DFT results

gold indium antimonide Au2In2Sb (P-3m1, no. 164)
functional: rMS-RPBEl
remark: doubtful: the k-mesh, or the interpolation on it, may be too coarse
density of states within about 0.2 eV of the Fermi level: 0.383 states/eV per atom

molybdenum indium silicide Mo6InSi (P4/mmm, no. 123)
functional: DFT (PBEsol)
density of states within about 0.2 eV of the Fermi level: 0.867 states/eV per atom
shear modulus (Hill average): 60.37 GPa
Young's modulus (Hill average): 166.9 GPa
elastic constant C11: 311.9 GPa
elastic constant C12: 189.9 GPa
elastic constant C13: 205.6 GPa

BaNiO3-type BaTiSe3, -2% [0001] uniaxial strain
functional: vdW-DF-cx
remark: doubtful
density of states within about 0.2 eV of the Fermi level: 0.405 states/eV per atom

indium telluride In3Te4 (R-3m, no. 166), uniaxial [0001] strain of +3%, laterally clamped
functional: rVV10
density of states within about 0.2 eV of the Fermi level: 0.246 states/eV per atom
energy relative to the unstrained cell: 3.371 meV/atom
uniaxial stress, positive in tension: 1.030 GPa

lanthanum selenide La4Se3 (R-3m, no. 166)
functional: WC
density of states within about 0.2 eV of the Fermi level: 0.980 states/eV per atom

intermetallic NiFe (P42/mmc, no. 131), Pmmm initial structure
functional: HISS
density of states within about 0.2 eV of the Fermi level: 0.272 states/eV per atom
spin polarisation near the Fermi level: -43.16 %
largest spin moment on one atom: 3.380 μB
experimental value: Fe0.5Ni0.5 (alloy, Fm-3m): ordered moment = 2.54 μB (single crystal, for Fe, 300 K, disordered, neutron scattering)

palladium tin antimonide Pd4SnSb (P4mm, no. 99)
functional: HSE06 hybrid DFT
density of states within about 0.2 eV of the Fermi level: 0.339 states/eV per atom

intermetallic ZnTaNi2 (P4/mmm, no. 123), lattice parameters set to MgTaNi2 values
functional: MS2
density of states within about 0.2 eV of the Fermi level: 0.756 states/eV per atom
mean Fermi velocity: 3.316 10⁵ m/s

Ti4CoCu (P4/mmm), +1% biaxial strain in the (110) plane
functional: SCAN+rVV10
density of states within about 0.2 eV of the Fermi level: 0.599 states/eV per atom
spin polarisation near the Fermi level: 0.30 %
largest spin moment on one atom: 1.154 μB

NbWAgCu (Pmm2)
functional: DFT-LDA
density of states within about 0.2 eV of the Fermi level: 0.694 states/eV per atom
mean Fermi velocity: 4.262 10⁵ m/s

HfZrZnCuSn4 (Pmm2, no. 25)
functional: DFT-LDA
density of states within about 0.2 eV of the Fermi level: 0.229 states/eV per atom

titanium chromium nitride Ti2CrN3 (I4/mmm, no. 139)
functional: DFT-LDA
density of states within about 0.2 eV of the Fermi level: 0.395 states/eV per atom
spin polarisation near the Fermi level: 0.95 %
largest spin moment on one atom: 1.775 μB

cesium europium telluride CsEuTe2 (P63/mmc, no. 194), uniaxial [0001] strain of +2.4%, laterally clamped
functional: PBEsol+SOC
density of states within about 0.2 eV of the Fermi level: 1.432 states/eV per atom
largest spin moment on one atom: 6.321 μB
largest orbital moment on one atom, in size: 0.627 μB

intermetallic Mg2AgAl (P63/mmc, no. 194)
functional: HSE12
density of states within about 0.2 eV of the Fermi level: 0.201 states/eV per atom

TaRuCoGa (F-43m), +2% biaxial strain in the (111) plane, other dimensions held
functional: OFR2
density of states within about 0.2 eV of the Fermi level: 0.381 states/eV per atom
mean Fermi velocity: 3.317 10⁵ m/s
spin polarisation near the Fermi level: 97.91 %
largest spin moment on one atom: 0.968 μB
energy relative to the unstrained cell: 16.77 meV/atom
mean in-plane stress, positive in tension: 10.11 GPa

NiCo3Al4 (P4/mmm)
functional: r2SCAN meta-GGA
density of states within about 0.2 eV of the Fermi level: 0.546 states/eV per atom
shear modulus (Hill average): 92.35 GPa
Young's modulus (Hill average): 238.9 GPa
elastic constant C11: 299.9 GPa
elastic constant C12: 111.6 GPa
elastic constant C13: 175.7 GPa

intermetallic Hf5Os4Co (P4/mmm, no. 123)
functional: HSE06 hybrid DFT
density of states within about 0.2 eV of the Fermi level: 0.196 states/eV per atom

intermetallic ZnGa5 (Cmmm, no. 65)
functional: DFT-LDA
density of states within about 0.2 eV of the Fermi level: 0.351 states/eV per atom

Sb2PBi (I-42d, no. 122)
functional: SCAN+rVV10
remark: doubtful
density of states within about 0.2 eV of the Fermi level: 0.572 states/eV per atom

Ti3Co2PtSi3 (Cm), +2% uniaxial strain along [001]
functional: DFT (PBEsol)
density of states within about 0.2 eV of the Fermi level: 0.707 states/eV per atom
energy relative to the unstrained cell: 2.841 meV/atom
uniaxial stress, positive in tension: 3.285 GPa

ordered Ta0.5Nb0.5C (P-3m1, no. 164), external pressure of 8 GPa
functional: DFT (PBEsol)
remark: doubtful
density of states within about 0.2 eV of the Fermi level: 0.468 states/eV per atom

niobium molybdenum fluoride NbMoF6 (R-3, no. 148), lattice parameters set to VMoF6 values
functional: r2SCAN meta-GGA
density of states within about 0.2 eV of the Fermi level: 0.903 states/eV per atom
spin polarisation near the Fermi level: -100 %
largest spin moment on one atom: 2.426 μB

Pt3In (I4/mmm), +2.4% uniaxial strain along [110]
functional: MN15-L
density of states within about 0.2 eV of the Fermi level: 0.704 states/eV per atom
mean Fermi velocity: 4.084 10⁵ m/s

intermetallic NiPt (Amm2, no. 38)
functional: DFT (PBEsol)
density of states within about 0.2 eV of the Fermi level: 1.663 states/eV per atom
spin polarisation near the Fermi level: -63.19 %
largest spin moment on one atom: 0.789 μB
experimental value: Ni0.5Pt0.5 (alloy, Fm-3m): ordered moment = 0.28 μB (for Ni, magnetic diffuse neutron scattering)

ordered Sn0.25Ge0.75S (Pmmm, no. 47)
functional: MS2
density of states within about 0.2 eV of the Fermi level: 0.028 states/eV per atom

gallium germanide GaGe (F-43m, no. 216), lattice parameters set to SnGe values
functional: DFT (PBEsol)
density of states within about 0.2 eV of the Fermi level: 0.718 states/eV per atom
mean Fermi velocity: 6.273 10⁵ m/s
shear modulus (Hill average): 6.87 GPa
Young's modulus (Hill average): 18.32 GPa
elastic constant C11: 23.04 GPa
elastic constant C12: 15.92 GPa

ordered Zr1.5Ti0.5CGe (P3m1, no. 156)
functional: SOGGA11
density of states within about 0.2 eV of the Fermi level: 0.408 states/eV per atom

intermetallic Ga2RuIr (Fm-3m, no. 225)
functional: GW (G0W0 from PBE)
density of states within about 0.2 eV of the Fermi level: 0.384 states/eV per atom

calcium silver mercury arsenide Ca2AgHgAs2 (P-6m2, no. 187), lattice parameters set to Ca2AgAuAs2 values
functional: HSE06 hybrid DFT
density of states within about 0.2 eV of the Fermi level: 0.363 states/eV per atom

intermetallic Nb2MoRu4Ag (P4/mmm, no. 123), ε_biax = -2% in the (001) plane
functional: r2SCAN meta-GGA
density of states within about 0.2 eV of the Fermi level: 0.796 states/eV per atom
energy relative to the unstrained cell: 3.406 meV/atom
mean in-plane stress, positive in tension: -1.755 GPa

rock-salt ZrC (Fm-3m, no. 225)
functional: r2SCAN meta-GGA
density of states within about 0.2 eV of the Fermi level: 0.133 states/eV per atom
shear modulus (Hill average): 172.7 GPa
Young's modulus (Hill average): 414.6 GPa
elastic constant C11: 475.6 GPa
elastic constant C12: 108.3 GPa
elastic constant C44: 165.7 GPa
experimental value: shear modulus = 172 GPa (single crystal, 298 K), Young's modulus = 380 GPa (face-centred cubic, 293 K), C11 = 472 GPa (single crystal, 298 K, carbon-deficient, ZrC0.89 to ZrC0.94), C12 = 100 GPa (rock salt (B1)), C44 = 159.3 GPa (single crystal, 298 K, carbon-deficient, ZrC0.89 to ZrC0.94)

intermetallic Pd2CuSn (Fm-3m, no. 225), lattice parameters set to Ni2CuSn values
functional: DFT-LDA
density of states within about 0.2 eV of the Fermi level: 0.315 states/eV per atom
mean Fermi velocity: 10.49 10⁵ m/s